First-principles data

- tetragonal CoCeSi (P4/nmm): r2SCAN density of states N(E) averaged over approximately E_F ± 0.2 eV 1.011 states/eV per atom, spin polarization near E_F 80.27 %, highest spin moment of any atom 0.676 μB
- orthorhombic SnMgCSe (Aem2): SCAN (remark: doubtful: it includes the strain energy of another functional's geometry) energy relative to the ordered I212121 structure 51.78 meV/atom
- triclinic C22H18O2 (P-1), at 4 GPa: rVV10 ΔV/V_0 -15.11 %
- hexagonal Pd5Eu (P6/mmm), on the lattice of EuNi5: PBEsol average nearest-neighbor distance 2.469 Å, mean distance between the Pd site and its first-shell neighbors 2.412 Å
- L10 NiCo, started as Cmmm: r2SCAN+SOC calculated band-gap energy 0.00 eV
- hexagonal ZnKP (P-6m2): PBEsol B_0 41 GPa
- hexagonal NiSrO3 (P63mc), -2.25% biaxial strain in the (11-20) plane, other dimensions held: r2SCAN (remark: doubtful) average electron effective mass 1.33 m₀
- tetragonal Al2Pt3Co (P4mm): LDA (remark: doubtful: it includes the strain energy of another functional's geometry) ΔH_f -0.64 eV atom⁻¹
- triclinic C22H12Te4 (P-1): PBEsol+D3(BJ) (remark: doubtful) average electron effective mass 2.76 m₀
- tetragonal TaCaNO2 (P4/mmm): r2SCAN average electron effective mass 0.40 m₀
- tetragonal Ga5NiSc (P4/mmm): PBEsol density of states N(E) averaged over approximately E_F ± 0.2 eV 0.355 states/eV per atom, Voigt–Reuss–Hill shear modulus 48.54 GPa, Hill-averaged Young's modulus 124.8 GPa, elastic stiffness constant C11 189.3 GPa, elastic stiffness constant C12 31.09 GPa, elastic stiffness constant C13 64.79 GPa
- VS3 (P-1), +1.5% shear strain between [100] and [010]: rVV10 average nearest-neighbor distance 2.224 Å, shortest bond length from V to its first coordination sphere 2.425 Å, maximum distance from V to its first-shell neighbors 2.629 Å
- V2CrRh5 (Amm2), Amm2 order with 50% unlike pairs: HSE06 density of states N(E) averaged over approximately E_F ± 0.4 eV 0.684 states/eV per atom
- BaIrO3 (P63/mmc): r2SCAN+rVV10 atomic volume 14.4 Å^3/atom; vs measured: BaIrO3 (Pm-3m): volume = 13.79 Å³/atom (diffraction)
- tetragonal FeRbCs2F6 (I4/m), no spin: PBEsol atomic volume 18.2 Å^3/atom
- WZ InAs, +1.6% biaxial strain in the (10-10) plane: MACE-MPA-0 (machine-learned potential) elastic strain energy 4.247 meV/atom, mean in-plane stress (negative in compression) 1.417 GPa
- NaScAg2Cl6 (R3): SevenNet-l3i5 (machine-learned potential) elastic stiffness constant C44 6.06 GPa, VRH Poisson's ratio 0.388, polycrystalline longitudinal sound velocity 3.245 km/s, polycrystalline transverse sound velocity 1.386 km/s, Debye characteristic temperature from elastic data 159.4 K
- U2Cr3Si (P63/mmc): rev-vdW-DF2 (remark: doubtful: it includes the strain energy of another functional's geometry) ΔH_f -0.09 eV atom⁻¹
- orthorhombic PbSc2Sb (Cmcm): r2SCAN B_0 68 GPa
- PdTa2O6 (Cmmm): LDA (remark: doubtful: it includes the strain energy of another functional's geometry) energy relative to the ordered P42/mnm structure 36.89 meV/atom
- CdI2-type NiO2, -1.6% uniaxial strain along [1-100]: HSE06+D3 (remark: doubtful: two programs disagree under rVV10) calculated direct band gap 2.878 eV
- orthorhombic Ir3FeHf2 (Cmmm), -0.75% uniaxial strain along [001]: N12 atomic volume 15.3 Å^3/atom
- IrCoCu2Al6 (P-3m1), P-3m1 order with 0% unlike pairs: HSE06 density of states N(E) averaged over approximately E_F ± 0.4 eV 0.207 states/eV per atom
- trigonal In2Au3PdCa2 (P3m1): MACE-MPA-0 (machine-learned potential) atomic volume 22.5 Å^3/atom
- Fe3Ir2PdNi6 (Pmm2), +2.4% biaxial strain in the (001) plane, other dimensions held: PBEsol density of states N(E) averaged over approximately E_F ± 0.4 eV 1.049 states/eV per atom, spin polarization near E_F -28.80 %, highest spin moment of any atom 3.027 μB, elastic strain energy 20.01 meV/atom, mean in-plane stress (negative in compression) 10.81 GPa
- Mn2RhSe4 (C2/m), spins up-up-down: N12 (remark: doubtful: it relaxed to a cell whose proportions differ from the given one's by over 8%) highest spin moment of any atom 1.596 μB, E − E(FM start) 7.692 meV per Mn atom
- trigonal IrBaGeO6 (P312): PBEsol density of states N(E) averaged over approximately E_F ± 0.2 eV 0.620 states/eV per atom, spin polarization near E_F 32.96 %, highest spin moment of any atom 0.960 μB
- tetragonal NiHf8Ge3 (P422): r2SCAN density of states N(E) averaged over approximately E_F ± 0.4 eV 0.745 states/eV per atom
- monoclinic TaBiBa2O6, -3% biaxial strain in the (010) plane: r2SCAN atomic volume 15.3 Å^3/atom
- orthorhombic B4BiAsSb2 (Amm2): HLE17 median photon energy of the optical transitions 4.663 eV
- rhombohedral PtCoF6 (R-3): PBEsol+U calculated band-gap energy 2.10 eV
- AgCo8 (I4/mmm): PET-OMat-S (machine-learned potential) atomic volume 11.6 Å^3/atom